First-principles data

FeAl2O4 in Fd-3m, +2% uniaxial strain along [110], other dimensions held by DFT-PBE (remark: doubtful: the average over energy may be far from the value at the Fermi level itself, and can even change the other way) => electronic DOS in a window of about ±0.4 eV centered on the Fermi energy 0.395 states/eV per atom
ZnSnO$_2$ in P4mm by r²SCAN+D3(BJ) (remark: doubtful) => directional harmonic mean hole mass ⟨1/m$_h$*⟩⁻¹ 0.875 m₀
W$_4$Mo$_3$ in I4mm by WC => electronic DOS in a window of about ±0.2 eV centered on the Fermi energy 0.796 states/eV per atom
niobium metal in Im-3m by DFT-PBE => volume 18.1 Å³/atom; vs experimental value: volume = 18.07 Å³/atom (diffraction)
sodium niobium oxide in P4mm by AM05 (remark: doubtful: it includes the strain energy of another functional's geometry) => relative energy E$_{rel}$ (reference: Pm-3m structure) -8.37 meV/atom
WMoN$_2$ in P3m1 by DFT (LDA) => volume 11.4 Å³/atom
TaNbN$_2$ in Imm2 by DFT-r2SCAN => electronic DOS in a window of about ±0.2 eV centered on the Fermi energy 0.042 states/eV per atom
In$_5$GaAlN$_7$ in R3m by HSE06+D3(BJ)-ATM => calculated smallest direct gap 0.895 eV
NiBrI in R3m by rev-vdW-DF2 => calculated band gap E$_g$ 0.18 eV
tantalum iridium tetratelluride in Pmn2$_1$, ε$_{biax}$ = +1% in the (001) plane by r²SCAN+D3(BJ) => volume 26.6 Å³/atom
NaTmO$_2$ in I4$_1$/amd by DFT-PBE => largest single-site spin moment (m$_{max}$) 1.822 Bohr magnetons
Sr$_2$NbTiO$_6$ in P4/mmm by DFT-r2SCAN => mass per unit volume 5.429 g/cc, nearest-neighbor distance averaged over all atoms 2.150 angstrom, lattice parameter a 5.620 angstrom, c-axis length 3.989 angstrom, average Nb-site bond length (6 nearest neighbors) 1.994 angstrom
HInO$_2$ in Pmn2$_1$, ε$_{biax}$ = -1.2% in the (001) plane by DFT-PBE => calculated smallest direct gap 1.880 eV; vs experimental value: HInO2 (Pmn21): optical gap = 3.7 eV (at an unstated temperature, by diffuse reflectance, on a powder)
vacancy-ordered double perovskite caesium hexachloroplumbate(IV) in Fm-3m by RPBE (remark: doubtful) => directional harmonic mean hole mass ⟨1/m$_h$*⟩⁻¹ 2.230 m₀
InAlO$_3$ in Pm-3m by DFT-PBEsol => electronic DOS in a window of about ±0.2 eV centered on the Fermi energy 0.278 states/eV per atom
GaAlAsSb in P3m1, -1% uniaxial strain along [1-100] by SevenNet-0+D3(BJ) (machine-learned potential) => strain energy E$_s$ 0.468 meV/atom, uniaxial stress (+ tensile, − compressive) -0.581 GPa